Calculated properties

orange HgI$_2$ in I4$_1$/amd, 2D sheet, 2 ML by r2SCAN+D3(BJ) => calculated smallest direct gap 1.927 eV [observed: bulk HgI2 (P42/nmc): band gap = 2.13 eV]